DFT results

LDA+U gives stranskiite (CuZn2As2O8) a max. atomic spin moment ms of 0.686 μ_B.
rMGGAC gives InMnVF6 (space group P312) a max. atomic spin moment ms of 4.619 μ_B.
HISS predicts that CrWF6 (space group R-3) has a max. atomic spin moment ms of 2.550 μ_B.
HISS gives Ta2MoVS8 (space group Pmm2) a max. atomic spin moment ms of 1.655 μ_B.
DFT-HSE06 predicts that VS2 (space group Pa-3) (on the lattice of MnS2) has a max. atomic spin moment ms of 2.350 μ_B.
DFT-PBEsol gives AgCr2BiBr8 (space group I422) (remark: not the ground state; doubtful: two programs disagree under PBEsol) a max. atomic spin moment ms of 3.546 μ_B.
DFT-HSE06 gives La5YMo2O12 (space group P1) (remark: not the ground state) a max. atomic spin moment ms of 2.029 μ_B and an energy of mixing ΔE_mix (reference states: Y3MoO6 and La3MoO6, both in space group R-3) of 6.497 meV atom⁻¹.
optPBE-vdW gives ZrV2O4 (space group Imma) (on the lattice of TiV2O4) a max. atomic spin moment ms of 2.286 μ_B.
DFT-PBEsol predicts that MnPtF6 (space group R-3) has a max. atomic spin moment ms of 3.915 μ_B.
DFT-HSE06 gives TiAgF6 (space group P-1) (+1.5% biaxial strain in the (001) plane, other dimensions held) a max. atomic spin moment ms of 0.713 μ_B.
MS-PBEl predicts that CaLa2VO6 (space group R-3) has a max. atomic spin moment ms of 0.928 μ_B.
PBEsol+SOC gives ordered Mo0.25W0.75O2 (space group Pm-3m) (remark: doubtful: a missing or small moment may come from starting with too little spin, or none) a max. atomic spin moment ms of 0.001 μ_B.
DFT-HSE06 gives Cd5NiO6 (space group C2/m) a max. atomic spin moment ms of 1.751 μ_B.
PBEsol+SOC predicts that Ba2CuNiO4 (space group C2/m) (-3% biaxial strain in the (001) plane, other dimensions held) has a max. atomic spin moment ms of 0.461 μ_B and a maximum absolute site-resolved orbital moment m_orb of 0.017 μ_B.
HISS predicts that ordered CuSn0.5Si0.5O3 (space group Pmm2) (+2.25% shear strain between [100] and [010]) (remark: not the ground state) has a max. atomic spin moment ms of 0.799 μ_B, a ΔE vs. the undeformed cell of 0.402 meV atom⁻¹ and a shear stress τ of 0.457 GPa.
DFT-r2SCAN predicts that Ba3IrO6 (space group C2/m) (remark: not the ground state) has a max. atomic spin moment ms of 1.387 μ_B.
HISS predicts that CoV2S6 (space group C2/m) (on the lattice of MnV2S6) has a max. atomic spin moment ms of 1.074 μ_B.
PBE0 predicts that CdMnS2 (space group Pmm2) (remark: not the ground state) has a max. atomic spin moment ms of 4.535 μ_B.
PBE0-1/3 predicts that Ba2HoSbO6 (space group Fm-3m) (-1.5% biaxial strain in the (001) plane) (remark: not the ground state) has a max. atomic spin moment ms of 3.946 μ_B.
r2SCAN+D3(BJ) predicts that ordered VS1.5Se0.5 (space group Pm) (on the lattice of Mo2S3Se) has a max. atomic spin moment ms of 1.006 μ_B.
MS-B86bl predicts that CuGeF6 (space group P-1) (-1.5% biaxial strain in the (001) plane, other dimensions held) has a max. atomic spin moment ms of 0.807 μ_B.
DFT-HSE06 predicts that Y3MoO6 (space group R-3) (remark: doubtful) has a max. atomic spin moment ms of 2.500 μ_B.
rev-vdW-DF2+U gives CuV2O6 (space group P-1) (+1% uniaxial strain along [001], other dimensions held) a max. atomic spin moment ms of 0.752 μ_B. In experiments on unstrained CuV2O6 (triclinic, P-1), the ordered moment is 0.7 μB (for Cu, 0 K, powder neutron diffraction with NMR extrapolation).
rev-vdW-DF2 gives MnTiF6 (space group R-3) a max. atomic spin moment ms of 4.492 μ_B.
PBE0 predicts that CoC2N2S2 (space group C2/m) (at 1.5 GPa) (remark: doubtful: the run may have ended in a false, metastable or unconverged electronic or spin state) has a max. atomic spin moment ms of 0.909 μ_B. In experiments on CoC2N2S2 (C2/m) at ambient pressure, the ordered moment is 3.018 μB (for Co, 1.5 K, powder neutron diffraction).
DFT-HSE06 gives MnS2 (space group R-3m) a max. atomic spin moment ms of 3.435 μ_B. In the lab, MnS2 (pyrite, Pa-3) shows an ordered moment of 5 μB (for Mn).
AM05 gives AgCuF6 (space group R-3) (remark: doubtful: a missing or small moment may come from starting with too little spin, or none) a max. atomic spin moment ms of 0.000 μ_B.
DFT-PBEsol gives Ba2MnTeO6 (space group Fm-3m) (+0.75% biaxial strain in the (001) plane) (remark: not the ground state) a max. atomic spin moment ms of 4.071 μ_B, a ΔE vs. the undeformed cell of 0.660 meV atom⁻¹ and a mean in-plane stress σ∥ (positive = tensile) of 1.205 GPa. In experiments on unstrained Ba2MnTeO6 (Fm-3m), the ordered moment is 4.34 μB (for Mn, 2.1 K, neutron powder diffraction).
HSE12 predicts that Ba2V3O9 (space group P21) (+0.5% biaxial strain in the (001) plane) has a max. atomic spin moment ms of 0.788 μ_B, a ΔE vs. the undeformed cell of 0.265 meV atom⁻¹ and a mean in-plane stress σ∥ (positive = tensile) of 0.568 GPa.
DFT (LDA) gives CrNi2 (space group P63/mmc) (remark: doubtful) a max. atomic spin moment ms of 0.000 μ_B.
HISS predicts that KRhF6 (space group R-3) has a max. atomic spin moment ms of 1.268 μ_B.
DFT-PBEsol predicts that Mg3VO4 (space group P2/c) (-1.2% biaxial strain in the (100) plane) has a max. atomic spin moment ms of 1.960 μ_B, a ΔE vs. the undeformed cell of 2.956 meV atom⁻¹ and a mean in-plane stress σ∥ (positive = tensile) of -4.312 GPa.